DFT results

Compound	Space group	Case	Theory	Remark	Result	experiment
Bi2Se2Te	-	two-dimensional (2D) nanosheet	PBE0@PBE	-	calculated band-gap energy 2.22 eV	-
Cd3HgZnTe5 (010) surface	Cm	4.5 Å thick film	DFT (PBEsol)	-	electron affinity 3.43 eV	-
Al3N2As (100) surface	Imm2	4.9 Å thick film	r2SCAN+SOC	-	electron affinity 3.95 eV	-
TiSe	P63/mmc	(10-10) surface, 8.7 Å film	DFT (PBEsol)	-	vacuum work function 3.90 eV	-
PaPt3 (0001) surface	P63/mmc	10.1 Å thick film	DFT-LDA	doubtful: it includes the strain energy of another functional's geometry	specific surface energy 1.65 J m⁻²	-
cubic InP (110) surface	F-43m	8.4 Å thick film	DFT-LDA	doubtful: it includes the strain energy of another functional's geometry	specific surface energy 0.75 J m⁻²	surface energy = 0.86 J/m² ((110) face, fracture surface energy)
Bi2Se3	-	chlorine-on-selenium substitution (ClSe) (6-fold site) in a sheet, with 8.33% chlorine and +1% equibiaxial strain in the sheet plane	HSE06 hybrid DFT	-	calculated largest energy gap near the Fermi level 1.036 eV; calculated E_LUMO − E_HOMO 0.000 eV	-
HfGeSi4N8	Pm	-	GFN1-xTB (tight binding)	-	volume per atom 12.2 Å3/atom	-
1T-TaS2	-	phosphorus-on-sulfur substitution (PS), 1/18 substitution	PBE+D3(BJ)	-	a 3.334 angstrom; c lattice constant 5.734 angstrom; avg. dopant–NN distance (3 neighbors) 2.469 angstrom; ΔV_atom/V_atom -0.385 %	-
Na6SbBi	P-6m2	neutral Li interstitial, 24-atom cell	SCAN	-	calculated E_LUMO − E_HOMO 0.000 eV	-
sphalerite-type CdTe	-	-	DFT (PBEsol)	-	volume per atom 34.1 Å3/atom	volume = 34.01 Å³/atom (diffraction)
CdSnSb2 (11-20) surface	R3m	4.7 Å thick film	DFT (PBE)	-	ionisation energy 4.92 eV	-
InAs	-	slab model of the (110) surface, roughly 9 Å in thickness, outermost As sites occupied by P	DFT (PBEsol)	-	mean NN distance 2.564 angstrom; thickness t measured between outermost atomic centres 6.737 angstrom; nearest-neighbor distance between a substituted site and the rest of the film 2.548 angstrom	-
ScBiO2Te	Fmm2	neutral bismuth-on-tellurium antisite (BiTe), biaxially strained by -2% in the (110) plane (ordered-cell indices), supercell of 25 atoms, chemical potentials of the pure elements	MACE-MPA-0+D3(BJ) (machine-learned potential)	-	defect formation enthalpy ΔHf 1.74 eV	-
CoNi2Si6 (110) surface	Immm	12.3 Å thick film	DFT (PBEsol)	-	specific surface energy 1.42 J m⁻²	-
SnPbSSe	-	neutral sulfur-on-selenium antisite (SSe) in a sheet, cell size N_atoms = 36	DFT (PBE)	doubtful	ionisation energy 4.58 eV	-